Computed values

Within DFT-PBEsol, SrTiO$_3$ (space group P6$_3$/mmc) is found to have a lattice constant a of 5.549 Å, a lattice constant c of 13.69 Å, a density of 5.005 g/cm³ and a mean distance to the nearest neighbour of 2.074 Å. In the lab, SrTiO3 (Pm-3m) shows a density of 5.13 g/cm³ (specific gravity).

TaMo2N3 (space group P-6m2) was studied in PET-MAD-S 1.6 (machine-learned potential), where its formation energy equals -0.70 eV/atom.

Within PET-OMat-S (machine-learned potential), CoZnSiO$_4$ (space group Imma) (+1% biaxial strain in the (100) plane) is found to have a volume of 10.3 Å³/atom.

Within MACE-MPA-0 (machine-learned potential), Mo2PtNi (space group P2/m) is found to have a bulk modulus of 231 GPa.

Within DFT-r2SCAN, Sc$_3$C$_2$F (space group P$\bar{3}$m1) (P-3m1 order with 17% unlike pairs) is found to have a formation energy of -1.21 eV/atom.

Within DFT-PBEsol, AuHgPbP$_2$ (space group Cm) (-1.2% uniaxial strain along [001]) is found to have a density of states within about 0.2 eV of the Fermi level of 0.343 states/eV per atom, an energy relative to the unstrained cell of 0.466 meV/atom and a uniaxial stress, positive in tension of -0.531 GPa.

Within HSE06@PBE, a sheet of Ge2SiP3 is found to have a calculated band gap of 2.42 eV.

CuO$_2$ (space group Cmcm) was studied in optB86b-vdW, where its density of states within about 0.2 eV of the Fermi level equals 0.785 states/eV per atom.

Ta2O5 (space group C2/m) was studied in PBE0, where its calculated band gap equals 5.36 eV. Measurements on Ta2O5 (Amm2) find a band gap of 4.0 eV (powder, diffuse reflectance).

Within DFT-PBE, Ge$_3$Sn (space group Cm) (remark: doubtful: it includes the strain energy of another functional's geometry) is found to have a formation energy of 0.07 eV/atom.

FeMnPdNi (space group Pmmm) was studied in PW91, where its density of states within about 0.2 eV of the Fermi level equals 0.961 states/eV per atom, its mean Fermi velocity equals 3.257 10⁵ m/s, its spin polarisation near the Fermi level equals -63.07 % and its largest spin moment on one atom equals 3.546 μB.

Within DFT-PBE, Ba2CaHf3O9 (space group Amm2) is found to have a volume of 14.5 Å³/atom.

Within DFT-PBEsol, ilmenite-type MnGeO$_3$ (-2% uniaxial strain along [0001]) (remark: doubtful) is found to have a hole mass (harmonic mean over directions) of 2.319 m_e.

PbAl$_2$HfO$_6$ (space group Imm2) was studied in SCAN (remark: doubtful: it includes the strain energy of another functional's geometry), where its formation energy equals -2.91 eV/atom.

Within DFT-PBEsol, MnFe (space group P4/nmm) (+0.75% biaxial strain in the (001) plane) is found to have a net magnetic moment of 1.49 μB/atom.

B2 MnAu (space group Pm$\bar{3}$m) (-1.5% biaxial strain in the (111) plane) was studied in SevenNet-l3i5 (machine-learned potential), where its energy relative to the unstrained cell equals 4.249 meV/atom and its mean in-plane stress, positive in tension equals -2.652 GPa.

RuCoSi2 (space group P21) (-2% biaxial strain in the (001) plane) was studied in MACE-MPA-0 (machine-learned potential), where its energy relative to the unstrained cell equals 11.24 meV/atom and its mean in-plane stress, positive in tension equals -7.699 GPa.

Within DFT-r2SCAN, Ni4AgCuIn2 (space group Pm) (remark: doubtful: it includes the strain energy of another functional's geometry) is found to have a formation energy of 0.01 eV/atom.

24R-SiC (-0.5% biaxial strain in the (0001) plane) was studied in DFT-PBEsol, where its lattice constant a equals 3.066 Å, its lattice constant c equals 60.51 Å, its density equals 3.245 g/cm³, its mean distance to the nearest neighbour equals 1.879 Å, its shortest distance from C to its first shell of neighbours equals 1.879 Å and its longest distance from C to its first shell of neighbours equals 1.893 Å. In experiments on unstrained SiC (21R, R3m), a = 3.073, c = 52.78 Å (300 K). In experiments on unstrained SiC (4H, P63mc), the density is 3.2 g/cm³.

Mg$_2$ZnO$_3$ (space group I4/mmm) was studied in DFT (LDA) (remark: without LO-TO splitting), where its highest zone-center phonon frequency equals 573 cm-1.

Within PET-OMAD-S (machine-learned potential), α-MoSi$_2$ (at 3 GPa) (remark: without LO-TO splitting) is found to have a highest zone-center phonon frequency of 420 cm-1. Experimentally, MoSi2 (I4/mmm) at ambient pressure has a highest zone-centre phonon of 440 cm⁻¹ (Raman scattering).

Within DFT-PBEsol, Cs2TeI6 (space group Fm-3m) (remark: without LO-TO splitting) is found to have a highest zone-center phonon frequency of 164 cm-1.

Within AM05, Pb$_2$ZrTiO$_6$ (space group P4mm) (remark: doubtful: it includes the strain energy of another functional's geometry) is found to have a formation energy of -2.54 eV/atom.

LiMnTiF$_6$ (space group P321) was studied in PBE+U, where its formation energy equals -3.32 eV/atom.